First-principles data

BeSiP₂ (Pmn2₁, no. 31)
functional: PBEsol0
volume per atom: 16.3 A^3/atom

Na5InS4 (P21/m)
functional: r²SCAN
volume per atom: 23.2 A^3/atom

BaGe₇P₁₂ (R-3, no. 148)
functional: SevenNet-l3i5 (machine-learned potential)
volume per atom: 22.2 A^3/atom

Al₂VTi₃N₂ (P3m1, no. 156)
functional: r²SCAN+D3(BJ)
volume per atom: 12.5 A^3/atom

Ni₇Pd₅ (C2/m, no. 12)
functional: GGA-PBEsol
volume per atom: 12.3 A^3/atom

ordered Hf₀.₇₅Ti₀.₂₅MoN (I4mm, no. 107)
functional: r²SCAN
volume per atom: 12.8 A^3/atom

PdCu2Zn3 (P4/mmm)
functional: r²SCAN
volume per atom: 13.0 A^3/atom

IrSr₂O₄ (I4/mmm, no. 139)
functional: GGA-PBEsol
remark: doubtful
volume per atom: 13.6 A^3/atom
experiment: IrSr2O4 (I41/acd): volume = 13.89 Å³/atom (diffraction)

GaAl₃In₂Se₆ (Cm, no. 8)
functional: rev-vdW-DF2
volume per atom: 26.7 A^3/atom

Ti₃Te (Pm-3n, no. 223)
functional: GGA-PBEsol
volume per atom: 16.9 A^3/atom

NiSbO₄ (I4₁md, no. 109)
functional: CHGNet 0.3.0 (machine-learned potential)
volume per atom: 11.1 A^3/atom

PdSe (P6₃/mmc, no. 194)
functional: GGA-PBEsol
volume per atom: 17.8 A^3/atom
experiment: PdSe (P42/mbc): volume = 19.50 Å³/atom (153 K, diffraction)

HgAgRbTe₂ (C2/m, no. 12)
functional: GGA-PBEsol
volume per atom: 33.8 A^3/atom

Ni₂MnMgN (P4/mmm, no. 123)
functional: r²SCAN
volume per atom: 11.6 A^3/atom

V3Mo2Pd (P4/mmm)
functional: GGA-PBEsol
volume per atom: 14.1 A^3/atom

rock-salt TiN (Fm-3m)
functional: r²SCAN
volume per atom: 9.5 A^3/atom
experiment: volume = 9.49 Å³/atom (diffraction)